Calculated properties

Crystal & Space group & Case & Functional & Remark & Result & lab value \\
\hline
tetragonal Fe$_{5}$PtNi$_{4}$ & P4/mmm & (110) facet, slab thickness = 3.6 Å & PBEsol & - & vacuum work function 4.8 eV & - \\
SnGeO4 & P-3m1 & neutral Ge vacancy, 24-atom cell & LDA & - & net spin magnetization integrated over the cell 4 μ_B; max. atomic spin moment m$_{s}$ 0.540 μ_B & - \\
LiInTa2N4 & F222 & - & PBEsol & - & calculated energy gap 0.0 eV & - \\
MoSSe & - & selenium-site chlorine in a sheet, 25% Cl-doped & HSE06 & doubtful: the moment doesn't fit the electron count, so bands are partly filled on this k-mesh & calculated maximum gap around the Fermi energy 0.989 eV; calculated energy of the lowest unoccupied state relative to the highest occupied state 0.000 eV; net spin magnetization integrated over the cell 0.556 μ_B; max. atomic spin moment m$_{s}$ 0.320 μ_B & - \\
trigonal InGa$_{3}$Se$_{2}$S$_{2}$ & P3m1 & - & PBE+D3(BJ) & - & unit cell dimension a 3.749 Å; c-axis lattice parameter 15.77 Å & - \\
Y3Sc3FeSbP & Pm & - & PET-OMat-S (machine-learned potential) & - & aggregate shear-wave velocity V$_{S}$ 2.707 km/s; Debye temperature from elastic wave velocities 316.2 K & - \\
hexagonal Ge$_{3}$Si & P6$_{3}$mc & - & GLLB-SC & - & calculated smallest direct gap 0.537 eV & - \\
ZrBeSi & P63/mmc & neutral Si vacancy, 24-atom cell & HSE06 & doubtful: the moment doesn't fit the electron count, so bands are partly filled on this k-mesh & calculated energy of the lowest unoccupied state relative to the highest occupied state 0.000 eV; net spin magnetization integrated over the cell 0.749 μ_B; max. atomic spin moment m$_{s}$ 0.057 μ_B & - \\
Al2SeS & P63mc & sheet, 3 layers & optB88-vdW & - & electron effective mass m* 0.50 m0 & - \\
tetragonal WGeSi & I4mm & tungsten-site molybdenum, sublattice concentration 1/9 & PBE & doubtful: it includes the strain energy of another functional's geometry & substitution energy E$_{sub}$ -0.5 eV & - \\
orthorhombic Sc$_{3}$InN$_{4}$ & Cmmm & - & PBEsol+SOC & - & calculated maximum gap around the Fermi energy 0.693 eV; calculated energy of the lowest unoccupied state relative to the highest occupied state 0.693 eV & - \\
fcc Cu & - & substitutional aluminum dopant, sublattice concentration 1/27 & PET-OMAD-S (machine-learned potential) & - & substitution energy E$_{sub}$ -0.7 eV & - \\
wurtzite InP & - & - & HSE06@PBE & - & calculated smallest direct gap 1.299 eV & InP (P63mc): band gap = 1.42 eV (nanostructure, 300 K, photoluminescence) \\
L12 Fe$_{3}$Pt & - & (111) facet, slab thickness = 6.4 Å & PBEsol & - & vacuum work function 5.0 eV & - \\
Ti2CN & R-3m & - & PBEsol & - & electronic density of states near the Fermi level (within about 0.2 eV) 0.323 states/eV per atom; mean Fermi speed 6.140 10⁵ m/s & - \\
rhombohedral Co$_{6}$NiPdSi$_{8}$ & R3 & - & PET-OMat-S (machine-learned potential) & - & volume per atom 11 Å³ per atom & - \\